First-principles data

Q: What does DFT-LDA give for a sheet of Hf2S2SeTe (Pm) (2 layers thick)?
A: The average DOS within approximately ±0.2 eV of the Fermi level is 0.116 states/eV per atom.

Task: estimate the vdW-DF result for L12 Fe3Ni(111) (4.0 Å thick film).
Answer: average DOS within approximately ±0.2 eV of the Fermi level 1.117 states/eV per atom, spin polarisation in the vicinity of the Fermi level -73.81 % and maximum atom-resolved spin moment 2.687 μ_B

Task: estimate the DFT (PBEsol) result for Hf substituting for La in LiLaSnP2 (Pmmm) (25% Hf).
Answer: average DOS within approximately ±0.4 eV of the Fermi level 0.351 states/eV per atom

Task: estimate the rigid-ion Morse (force field) result for wurtzite OZn(10-10) (P63mc) (5.7 Å thick film).
Answer: surface formation energy 1.2 J/m2

Q: What does revPBE give for α-cristobalite O2Si (P41212) (remark: doubtful: it includes the strain energy of another functional's geometry)?
A: The formation energy is -2.6 eV per atom.
Experiment gives it a formation enthalpy of -908.3 kJ/mol (298 K).

Task: estimate the rev-vdW-DF2 result for a sheet of O2PbSn (P4mm) (2 layers thick).
Answer: cleavage energy 0.6 J/m2

Task: estimate the DFT (PBE) result for rock-salt InN (Fm-3m) (remark: doubtful: the gap is so narrow that the bands may be crossed or inverted).
Answer: calculated minimum direct band gap 0.893 eV
Experimentally, InN (P63mc) has a band gap of 0.7 eV (photoluminescence).

Task: estimate the PBEsol+D3 result for ordered GaP0.5As0.5 (P-4m2) (remark: doubtful: it includes the strain energy of another functional's geometry).
Answer: formation energy -0.4 eV per atom

Task: estimate the PBEsol+D3(BJ) result for ordered In0.5Al0.5As(10-10) (P-3m1) (10.0 Å thick film) (remark: doubtful: it includes the strain energy of another functional's geometry).
Answer: surface formation energy 1.1 J/m2

Task: estimate the DFT-LDA result for the (110) surface of CaBrCl (P2/m) (3.5 Å film).
Answer: calculated minimum direct band gap 4.164 eV

Task: estimate the hybrid DFT (HSE06) result for a neutral Si vacancy (site 1 of 2) in Na2Si2Se5 (Cmcm) (36-atom cell).
Answer: calculated largest spacing between adjacent energy levels near the Fermi level 2.097 eV and calculated HOMO-LUMO energy gap ΔE_HL 2.097 eV

Q: What does DFT (PBEsol) give for AsIn3NP(11-20) (P3m1) (6.0 Å thick film)?
A: The valence band maximum below the vacuum level is 5.0 eV.